DFT results

compound; symmetry; case; method; result; lab value
Ni4N; Pm-3m; -0.5% biaxial strain in the (110) plane; r²SCAN; "near-Fermi-level density of states (DOS, window half-width ≈ 0.2 eV) 1.274 states/eV per atom; spin polarization near EF -65.08 %; largest single-site spin moment (m_max) 0.761 μ_B"; -
Sn2Ge2SSe3; Pm; +3% biaxial strain in the (001) plane, other dimensions held; rVV10; calculated smallest direct gap 0.981 eV; -
FeO; Fm-3m; -; GGA-PBEsol; "near-Fermi-level density of states (DOS, window half-width ≈ 0.2 eV) 0.652 states/eV per atom; mean Fermi speed 3.151 10⁵ m/s; spin polarization near EF -93.06 %; largest single-site spin moment (m_max) 3.604 μ_B"; ordered moment 4.03 μB (for Fe, for the composition Fe₀.₉₉O, at 8 K, by neutron diffraction, on a powder)
ZrTiO₄ (zirconium titanium oxide); P2₁, No. 4; -; GGA-PBEsol; "cell parameter a 4.954 Å; lattice constant b 5.054 Å; cell length c 5.124 Å; density 5.327 g/cm³; mean nearest-neighbour (NN) spacing 1.984 Å; interaxial angle β in the conventional cell 99.29 deg"; ZrTiO4 (orthorhombic, Pbcn): density 5.15 g/cm³ (theoretical density from unit cell)
wurtzite GaSb; -; uniaxially strained by -1.5% along [0001]; vdW-DF-cx; wavenumber of the lowest-lying optical phonon at the Brillouin zone centre (negative if imaginary) 32.66 cm-1; -
InScN2; P-4m2; -; GGA-PBEsol; "wavenumber of the lowest-lying optical phonon at the Brillouin zone centre (negative if imaginary) 160.4 cm-1; average high-frequency dielectric constant 6.887"; -
Sn₂ZrTiO₆ (tin zirconium titanium oxide); P4mm, No. 99; -; GGA-PBE; E_form -2.38 eV/atom; -
MnFeNi2; Pmmm; -2% biaxial strain in the (100) plane; GGA-PBE; "near-Fermi-level density of states (DOS, window half-width ≈ 0.2 eV) 0.936 states/eV per atom; spin polarization near EF -43.19 %; largest single-site spin moment (m_max) 3.255 μ_B; energy difference ΔE with respect to the unstrained lattice 8.866 meV/atom; average in-plane stress (σxx + σyy)/2 (tensile > 0) -5.804 GPa"; -